Calculated properties

a Cu2 Zn1(001) slab (Cmcm) (film thickness 9.2 Å) was studied in DFT-PBEsol, where its computed band gap equals 0.00 eV.

Within HSE03, an ordered MgCl1.5Br0.5(11-20) slab (P-6m2) (film thickness 10.8 Å) is found to have a computed band gap of 4.00 eV.

a Ge1 Se1 Sn1 Te1(010) slab (R3m) (film thickness 6.3 Å) was studied in optB88-vdW, where its computed band gap equals 0.35 eV.

Within HSE06@PBE, LiAsSe2 (C2/m) (remark: doubtful: the step to a band edge, which was taken from another method's bands, may not hold here) is found to have a computed band gap of 0.30 eV. In the lab, LiAsSe2 (Cc) shows a band gap of 1.11 eV (powder).

A (010) film of InI (about 12 Å thick) was studied in HSE06@PBE, where its computed band gap equals 1.80 eV.

Within rev-vdW-DF2, a 2D slab of Ge1 Sb2 Se4 (R3m) (1L nanosheet) (remark: doubtful: the gap is so narrow that the bands may be crossed or inverted) is found to have a computed band gap of 0.07 eV.

wolframite-type ScTaO4 was studied in B3LYP, where its computed band gap equals 6.10 eV.

Within DFT-PBE, Be1 Ti1 (R-3m) is found to have a computed band gap of 0.00 eV.

vacancy-ordered double perovskite Cs2TeCl6 was studied in DFT-PBE, where its computed band gap equals 2.66 eV. Measurements on it find an optical gap of 2.51 eV (powder, optical absorption edge).

The (110) surface of zinc-blende CdS (F-43m) (6.3 Å film) was studied in rSCAN, where its computed band gap equals 2.09 eV. Experiment gives bulk CdS (cubic, F-43m) a band gap of 2.5 eV (298 K).

Within DFT (LDA), a Fe1 Mn1(110) slab (P4/mmm) (film thickness 10.3 Å) (remark: doubtful) is found to have a computed band gap of 0.00 eV.

an ordered MnP0.5As0.5(010) slab (Pmc21) (film thickness 11.8 Å) was studied in DFT-PBEsol, where its computed band gap equals 0.00 eV.

Within DFT-HSE06, Hg1 Pb3 Se1 Te3 (Amm2) is found to have a computed band gap of 0.47 eV.

Within DFT-r2SCAN, Hf2TaNbTi4O16 (Imm2) is found to have a computed band gap of 0.00 eV.

The (001) surface of Ge2Si3 (C2/m) (10.6 Å film, hydrogen-capped) was studied in DFT-PBEsol, where its computed band gap equals 1.15 eV.

Within PBE0@PBE, CdI2-type MgBr2 (P-3m1) is found to have a computed band gap of 6.30 eV. In the lab, it shows a band gap of 8.2 eV.

Within DFT-PBEsol, hexagonal NbSi2 is found to have a computed band gap of 0.00 eV. Experiment gives NbSi2 (P6422) a band gap of 0 eV (a metal, no gap).

PdRu (C2/m) was studied in PW91, where its computed band gap equals 0.00 eV.

A 2D slab of Pd1 Pt1 Se2 Te2 (Pm) (2-layer stack) was studied in r2SCAN+rVV10, where its computed band gap equals 0.00 eV.

Within DFT-HSE06, a sheet of Zn2PBr (R3m) (3 layers) (remark: doubtful: the run may have ended in a false, metastable or unconverged electronic or spin state) is found to have a computed band gap of 0.78 eV.

a B2 N1 P1(11-20) slab (P3m1) (film thickness 8.7 Å) was studied in HSE06@PBE, where its computed band gap equals 1.71 eV.

Within GFN1-xTB (tight binding), C1 Ge1 Si10 (Cm) is found to have a computed band gap of 0.17 eV.

Within revPBE, an alpha-Sn(001) slab (H-capped slab of thickness 6.6 Å) is found to have a computed band gap of 0.95 eV. Experiment gives bulk Sn (α, Fd-3m) a band gap of 0.0 eV (300 K).

Within DFT-PBEsol, a Mo2 W5(100) slab (Fmmm) (film thickness 4.7 Å) is found to have a computed band gap of 0.00 eV.